Computed values

Compound, Symmetry, Method, Volume [Å³ per atom], lab value
Li2MgO4Ti, I-4m2, r2SCAN, 8.9, -
KAgC2O5, C2/c, r²SCANh, 14.6, -
Rb4Fe4O7Cl2, P-3, PBE, 22.3, -
CCr2GdSi2, P4/mmm, r2SCAN, 14.0, -
Sr2Gd3Mg4, I4/mmm, PBE, 32.5, -
NaRa2IO6, P63/mmc, r2SCAN, 19.1, -
K5Te3, I4/m, r²SCAN+rVV10, 37.0, volume 37.56 Å³/atom (diffraction)
Ca3Sn2, P4/mbm, r2SCAN, 31.5, -
Zn(NO3)2·2H2O, P2_1/c, r²SCAN+rVV10, 9.2, volume 9.81 Å³/atom (diffraction)
CuFe4O8Zn, Cm, r²SCAN+U, 10.7, -
B6CLi, Amm2, PBE, 7.5, -
B4O5S, C2, PBE, 32.6, -
BaO3PdSr, Imm2, r2SCAN, 16.3, -
AsBiKRb, P2_12_12_1, r²SCAN+rVV10, 37.4, -
Li3Al3Se4S2, Pna21, r²SCANh, 22.0, -
K2NiSe2, Ibam, r2SCAN, 28.7, -